KBaHg<sub>3</sub>P<sub>3</sub> (space group P-6c2)
functional: the learned potential PET-MAD, at its own relaxed structure and not DFT's
equilibrium volume predicted by a machine-learned interatomic potential: 30.00 Å³/atom
ML-potential energy of formation for structures optimised with the same potential: -0.460 eV/atom
ML-potential decomposition energy (negative if stable, all structures relaxed with the same potential): 107 meV atom⁻¹

Li<sub>4</sub>YNi<sub>2</sub>N<sub>3</sub> (space group R-3m)
functional: the learned potential PET-OMATPES, at its own relaxed structure and not DFT's
equilibrium volume predicted by a machine-learned interatomic potential: 11.13 Å³/atom
ML-potential energy of formation for structures optimised with the same potential: -0.652 eV/atom
ML-potential decomposition energy (negative if stable, all structures relaxed with the same potential): 80 meV atom⁻¹

CsMnF<sub>4</sub> (space group P3)
functional: the learned potential PET-OMATPES, at its own relaxed structure and not DFT's
equilibrium volume predicted by a machine-learned interatomic potential: 21.18 Å³/atom
ML-potential energy of formation for structures optimised with the same potential: -2.992 eV/atom
ML-potential decomposition energy (negative if stable, all structures relaxed with the same potential): 38 meV atom⁻¹
experiment: CsMnF4 (P4/nmm): volume = 16.66 Å³/atom (diffraction)

La2ThFeSb6 (space group C222)
functional: the learned potential PET-OMATPES, at its own relaxed structure and not DFT's
equilibrium volume predicted by a machine-learned interatomic potential: 29.00 Å³/atom
ML-potential energy of formation for structures optimised with the same potential: -0.846 eV/atom
ML-potential decomposition energy (negative if stable, all structures relaxed with the same potential): 65 meV atom⁻¹

Sr2Pt9Cu8 (space group R-3m)
functional: the learned potential PET-MAD, at its own relaxed structure and not DFT's
equilibrium volume predicted by a machine-learned interatomic potential: 16.16 Å³/atom
ML-potential energy of formation for structures optimised with the same potential: -0.340 eV/atom
ML-potential decomposition energy (negative if stable, all structures relaxed with the same potential): 85 meV atom⁻¹

Cs<sub>3</sub>NiO<sub>6</sub> (space group P-1)
functional: the learned potential PET-OMATPES, at its own relaxed structure and not DFT's
equilibrium volume predicted by a machine-learned interatomic potential: 22.25 Å³/atom
ML-potential energy of formation for structures optimised with the same potential: -1.074 eV/atom
ML-potential decomposition energy (negative if stable, all structures relaxed with the same potential): 19 meV atom⁻¹

Ba<sub>2</sub>Ca<sub>3</sub>PtTl<sub>2</sub> (space group Fmmm)
functional: the learned potential PET-MAD, at its own relaxed structure and not DFT's
equilibrium volume predicted by a machine-learned interatomic potential: 34.70 Å³/atom
ML-potential energy of formation for structures optimised with the same potential: -0.538 eV/atom
ML-potential decomposition energy (negative if stable, all structures relaxed with the same potential): 89 meV atom⁻¹

Ce<sub>3</sub>Ni<sub>4</sub>Al<sub>8</sub>Ge<sub>14</sub> (space group P-3m1)
functional: the learned potential PET-OMATPES, at its own relaxed structure and not DFT's
equilibrium volume predicted by a machine-learned interatomic potential: 19.30 Å³/atom
ML-potential energy of formation for structures optimised with the same potential: -0.380 eV/atom
ML-potential decomposition energy (negative if stable, all structures relaxed with the same potential): 74 meV atom⁻¹